Q: What does DFT (LDA) give for SbGaSe2Te (space group R3m) (remark: doubtful: it includes the strain energy of another functional's geometry)?
A: The E_form is -0.25 eV per atom.

Q: What does DFT (LDA) give for TiMoS4 (space group P-6m2) (under uniaxial strain of -0.75% in the [1-100] direction) (remark: doubtful: the average over energy may be far from the value at the Fermi level itself, and can even change the other way)?
A: The near-Fermi-level density of states (DOS, window half-width ≈ 0.2 eV) is 0.223 states/eV per atom.

Q: What does GFN1-xTB (tight binding) give for 4H-silicon carbide (space group P6_3mc) (at 5 GPa)?
A: The V/N is 11.0 Å³ per atom.
Experiment gives SiC (24-layer polytype, R3m) at ambient pressure a volume of 10.37 Å³/atom (diffraction).

Task: estimate the DFT (r2SCAN) result for TiSn3S4Se4 (space group Cm) (under uniaxial strain of -1.5% in the [100] direction).
Answer: cell length a 12.46 Å, lattice constant b 7.614 Å, cell length c 7.397 Å, mass density 4.776 g/cm^3, average distance from each atom to its closest neighbor 2.549 Å and d_min(Ti–first shell) 2.392 Å

Task: estimate the DFT-PBE result for indium (space group Cmme) (at 1 GPa).
Answer: mass density 7.132 g/cm^3, average distance from each atom to its closest neighbor 3.280 Å and minimum In–neighbor distance d_min 3.280 Å
In experiments on In (phase not stated) at ambient pressure, the density is 7.28 g/cm³ (4.2 K).

Task: estimate the DFT-PBEsol result for AlB2-type yttrium diboride (space group P6/mmm).
Answer: softest optical mode frequency at q = 0 (negative if unstable) 356.1 cm-1

Q: What does PET-OMat-S (machine-learned potential) give for orthorhombic MgSiN2 (space group Pna21)?
A: The V/N is 10.9 Å³ per atom.

Q: What does AM05 give for cadmium zirconate (space group R3c) (+0.5% isotropic strain within the (10-10) plane)?
A: The V/N is 13.1 Å³ per atom.

Task: estimate the DFT-PBE result for ordered TlGaPSb0.5As0.5 (space group Pmm2).
Answer: mass density 6.080 g/cm^3, average distance from each atom to its closest neighbor 2.541 Å, cell length a 4.196 Å, lattice constant b 4.285 Å, cell length c 12.26 Å and average Tl-site bond length (4 nearest neighbors) 2.716 Å

Task: estimate the PET-MAD-S 1.6 (machine-learned potential) result for Pb2SnSe2Te (space group I4mm) (under uniaxial strain of -1.5% in the [100] direction).
Answer: V/N 31.3 Å³ per atom

Task: estimate the DFT (r2SCAN) result for Ba2FeVO6 (space group P4/mmm).
Answer: net magnetic moment μ 0.46 μ_B/atom

Task: estimate the PET-OMat-S (machine-learned potential) result for TiTa2IrCo8 (space group Cm).
Answer: B_0 210 GPa